Calculated properties

## sinoite (Si2ON2)
PBEsol results
volume: 12 Å^3/atom
observed: volume 11.76 Å³/atom (diffraction)

## LaRuSbO6 (P312)
r2SCAN results
volume: 14 Å^3/atom

## Be(BF4)F (P31c)
r2SCAN results
volume: 15 Å^3/atom

## U3Rh4Ge4 (#71)
PBEsol results
volume: 17 Å^3/atom

## NOBr (#62)
r²SCAN+D4 results
volume: 23 Å^3/atom

## NaZnAs (#187)
r2SCAN results
volume: 23 Å^3/atom

## Te (Immm)
PBE results
volume: 33 Å^3/atom
observed: Te (P3221): volume 33.77 Å³/atom (diffraction)

## Sc5Re2C7 (#65)
r2SCAN results
volume: 12 Å^3/atom

## Mn2OI2 (I4/mmm)
r²SCAN+U+rVV10 results
volume: 25 Å^3/atom

## rock-salt SnS
r²SCAN+rVV10 results
volume: 24 Å^3/atom
observed: volume 24.39 Å³/atom (diffraction)

## BaLaMn2O6 (#225)
r2SCAN results
volume: 12 Å^3/atom

## PbCdIn2Te4 (#23)
r²SCAN+rVV10 results
volume: 31 Å^3/atom